{"formula": "(0 0 1) C49-titanium disilicide surface", "case": "8.9 Å film", "xc": "DFT-PBEsol", "electron work function [eV]": 4.5, "experiment": "TiSi2 (Fddd): work function = 3.95 eV"}
{"formula": "zirconium molybdate", "sg": "P-3m1, no. 164", "xc": "PBE+D3(BJ)", "average volume per atom [Å3/atom]": 16, "experiment": "ZrMo2O8 (C2/c): volume = 13.00 Å³/atom (diffraction)"}
{"formula": "SnCuO₂", "sg": "P4mm, no. 99", "case": "2D sheet, 1 layer", "xc": "PBE+D3(BJ)", "remark": "doubtful", "energy of cleavage [J m-2]": 0.4}
{"formula": "(1 0 0) 2H Cu₃Al martensite surface", "case": "8.5 Å film", "xc": "SevenNet-0 (machine-learned potential)", "γ_surf [J m-2]": 1.2}
{"formula": "delafossite silver aluminate", "sg": "R-3m, no. 166", "xc": "DFT-PBEsol", "unit-cell edge length a [Å]": 2.882, "length of lattice vector c [Å]": 18.27, "ρ [g cm⁻³]": 6.324, "mean NN distance [Å]": 1.962, "average distance from Al to its 6 nearest neighbors [Å]": 1.920, "experiment": "a = 2.89, c = 18.27 Å (3-layer polytype, powder)"}
{"formula": "HfZr₄Ta₂N₇", "sg": "C2/m, no. 12", "xc": "DFT-PBE", "near-Fermi-level density of states (DOS, window half-width ≈ 0.4 eV) [states/eV per atom]": 0.344}
{"formula": "Sb2STe2", "case": "sheet", "xc": "revPBE", "remark": "doubtful", "ionization energy [eV]": 5.6}
{"formula": "ordered Hf₀.₇₅Ti₀.₂₅O₂", "sg": "I-42m, no. 121", "case": "neutral Hᵢ, 24-atom cell, from the pure elements", "xc": "DFT-PBE", "remark": "doubtful: it includes the strain energy of another functional's geometry", "defect formation energy [eV]": 2.3}